19H-SiC (P3m1) by Vashishta (force field) → atomic volume 10.3 A^3/atom [experiment: volume = 10.34 Å³/atom (diffraction)]
ordered Hf₀.₅Ti₀.₅NbN₂ (P2/m), uniaxial strain ∥ [001]: -0.5% by PBEsol → atomic volume 10.4 A^3/atom
GeSSe (P3m1) by LDA → atomic volume 20.0 A^3/atom
ScAlO₃ (R32), (0001)-plane biaxial strain: -1% by PBE → atomic volume 10.2 A^3/atom [experiment: unstrained ScAlO3 (Pnma): volume = 9.30 Å³/atom (293 K, diffraction)]